Computed values

Mn2As [P4/nmm], -2.4% strain applied along the [110] axis
functional: MACE-MPA-0 (machine-learned potential)
volume: 13.7 Å^3/atom
observed: unstrained Mn2As (P4/nmm): volume 14.86 Å³/atom (diffraction)

ZrTiN2O [Cm], -1.6% strain applied along the [100] axis
functional: MACE-MPA-0 (machine-learned potential)
volume: 11.4 Å^3/atom

BeZn2O3 [Imm2]
functional: DFT-PBE
volume: 10.3 Å^3/atom

AlB2P3 [Amm2]
functional: PBE+D3(BJ)
volume: 17.7 Å^3/atom

InB3P4 [P-43m]
functional: DFT-PBE
volume: 15.0 Å^3/atom

Si7C3 [R3m], (0001) plane strained biaxially by +1.5%
functional: GFN1-xTB (tight binding)
volume: 15.5 Å^3/atom

PdAu4Cu3Sn4 [C2/m]
functional: DFT (LDA)
volume: 17.4 Å^3/atom

beta-Ge3N4
functional: SevenNet-0 (machine-learned potential)
volume: 12.7 Å^3/atom

Ge11Si [Cm]
functional: Tersoff (force field)
volume: 22.4 Å^3/atom

NbSSe [R3m]
functional: PBE+D3(BJ)
volume: 19.7 Å^3/atom

2H-WSSe [P63mc]
functional: rev-vdW-DF2
volume: 19.4 Å^3/atom

Tl2PbO3 [Cmcm]
functional: MACE-MPA-0 (machine-learned potential)
volume: 20.8 Å^3/atom